PBEsol gives monoclinic Hg₄SeTe₂S (#6) a cell volume per atom of 30.7 Å³ per atom.
PBE gives C40 TaSi₂ (#180) a cell volume per atom of 14.7 Å³ per atom. As measured, it has a volume of 14.47 Å³/atom (diffraction).
PET-OMat-S (machine-learned potential) predicts that MgTaNbO6 (P-421m) has a cell volume per atom of 11.8 Å³ per atom.
PET-OMAD-S (machine-learned potential) predicts that trigonal InAlN₂ (#156) has a cell volume per atom of 12.9 Å³ per atom.
PBE gives rhombohedral TiNiSi₄ (#166) a cell volume per atom of 14.9 Å³ per atom.
PET-OMat-S (machine-learned potential) gives monoclinic Pd₂TeSe₃ (#4) a cell volume per atom of 21.8 Å³ per atom.
MACE-MPA-0 (machine-learned potential) gives MoCrB8 (P-1) a cell volume per atom of 8.1 Å³ per atom.
PBEsol predicts that hexagonal CO₂ (#180) has a cell volume per atom of 8.1 Å³ per atom. When CO2 (Pa-3) is measured, the volume is 14.82 Å³/atom (150 K, diffraction).
PBE gives orthorhombic Si₂N₂O (#44) a cell volume per atom of 12.3 Å³ per atom. When Si2N2O (Cmc21) is measured, the volume is 11.81 Å³/atom (diffraction).
optB88-vdW gives monoclinic Rb₂KNaS₆ (#8) a cell volume per atom of 27.2 Å³ per atom.
r²SCAN gives monoclinic Zr₃CN₂ (#11) a cell volume per atom of 12.4 Å³ per atom.
PET-OMat-S (machine-learned potential) gives NiSi (Pmmn) a cell volume per atom of 11.6 Å³ per atom. Experimentally, NiSi (Pnma) has a volume of 12.09 Å³/atom (diffraction).
PET-MAD-S 1.6 (machine-learned potential) gives monoclinic Zn₄S₂SeTe (#6) a cell volume per atom of 22.5 Å³ per atom.
SevenNet-0 (machine-learned potential) predicts that Rb2HfI3Cl3 (Fmm2) has a cell volume per atom of 39.9 Å³ per atom.
LDA gives orthorhombic C (#69) (remark: doubtful: the pseudopotential, basis or grid may have caused an error) a cell volume per atom of 8.4 Å³ per atom. In the lab, it shows a volume of 8.74 Å³/atom (diffraction).
r²SCAN gives monoclinic TaVO₅ (#10) a cell volume per atom of 15.2 Å³ per atom. When TaVO5 (Pnma) is measured, the volume is 16.19 Å³/atom (diffraction).
MACE-MPA-0 (machine-learned potential) gives scheelite-type LuVO4 (I41/a) a cell volume per atom of 11.7 Å³ per atom. As measured, LuVO4 (I41/amd) has a volume of 12.80 Å³/atom (298 K, diffraction).
MACE-MPA-0 (machine-learned potential) predicts that rock-salt HfN (Fm-3m) has a cell volume per atom of 11.6 Å³ per atom. As measured, HfN (Fm-3m) has a volume of 11.53 Å³/atom (diffraction).
PET-OMAD-S+D3(BJ) (machine-learned potential) predicts that alpha-quartz SiO2 (P3221) has a cell volume per atom of 12.3 Å³ per atom. In the lab, SiO2 (P3221) shows a volume of 12.56 Å³/atom (298 K, diffraction).
PBE gives triclinic HgMgZn₂S₂Se₂ (#1) a cell volume per atom of 24.2 Å³ per atom.
r²SCAN+D3(BJ)-ATM gives CaAl2Si2-type BaCd₂As₂ a cell volume per atom of 27.3 Å³ per atom.
PET-MAD-S 1.6 (machine-learned potential) predicts that monoclinic Ge₃Si₅ (#8) has a cell volume per atom of 22.3 Å³ per atom.
MACE-MPA-0 (machine-learned potential) predicts that tetragonal InPb (#119) has a cell volume per atom of 30.8 Å³ per atom.
SevenNet-l3i5 (machine-learned potential) predicts that tetragonal Al₂InAs₂Sb (#119) has a cell volume per atom of 27.9 Å³ per atom.